DFT results

According to SevenNet-l3i5 (machine-learned potential), Bi4P4TeS5 [P2/m] (remark: doubtful: it relaxed to a cell whose proportions differ from the given one's by over 8%) has a formation energy of 0.0 eV atom⁻¹.

According to Stillinger-Weber (force field), ordered Zn₀.₇₅Cd₀.₂₅S [P4̄3m, #215] has a frequency of the highest optical mode at Γ in the computed cell of 464.4 cm^-1.

At the PBEsol level, baddeleyite-type TaNO shows a calculated minimum direct band gap of 2.082 eV. In the lab, it shows a smallest direct gap of 2.67 eV (powder, optical).

According to SCAN, a (100) film of Mg3H2Cl4 (about 7 Å thick (on the ordered crystal's own axes), with I for the outermost Cl) has a calculated E_gap of 2.9 eV.

According to WC, the (010) surface plane of IrNiGaBi [Pmn2₁, #31] (10.5 Å film) has a WF of 4.4 eV.

At the vdW-DF-cx level, the (010) surface plane of Sc₂S₃ [C2/m, #12] (10.9 Å film) shows a CBM depth below vacuum of 4.0 eV.

At the HSE06@PBE level, the (001) surface of SiGe [Pmma] (22.0 Å film, hydrogen-capped) shows a calculated E_gap of 1.2 eV. When Si0.5Ge0.5 (alloy, amorphous) is measured, the optical gap is 1.43 eV (film, hydrogenated a-Si,Ge:H, about 50 at.% Ge, magnetron sputtered, Tauc plot).

According to Tersoff (force field), Si [C2/m, #12] has an average volume per atom of 21 Å^3/atom. Experimentally, Si (Fd-3m) has a volume of 20.02 Å³/atom (298 K, diffraction).

At the AM05 level, Li8Na4Hg3Pb [Pm-3m] (remark: doubtful: it includes the strain energy of another functional's geometry) shows a formation energy of -0.2 eV atom⁻¹.

According to PET-MAD-S 1.6+D3(BJ) (machine-learned potential), Al₃In₃P₄As₂ [Cm, #8] has a Voigt–Reuss–Hill shear modulus of 35.78 GPa, a Young's modulus E in the Hill approximation of 91.76 GPa, a frequency of the highest optical mode at Γ in the computed cell of 422.0 cm^-1, a mixing energy relative to In₃P₂As and Al₃P₂As in the Cm structure of 18.19 meV atom⁻¹, a Hill-averaged Poisson ratio of 0.282 and a hardness (Vickers, empirical estimate) of 5.403 GPa.

At the RPBE level, the (100) surface plane of AgCoAl [I4mm, #107] (4.3 Å film) (remark: doubtful: it includes the strain energy of another functional's geometry) shows a surface formation energy of 1.5 J/m².

According to PBE, the (100) surface of Ni2Si [Pnma] (9.8 Å film) has a WF of 4.7 eV. Experimentally, Ni2Si (Pnma) has a work function of 4.79 eV (polycrystal).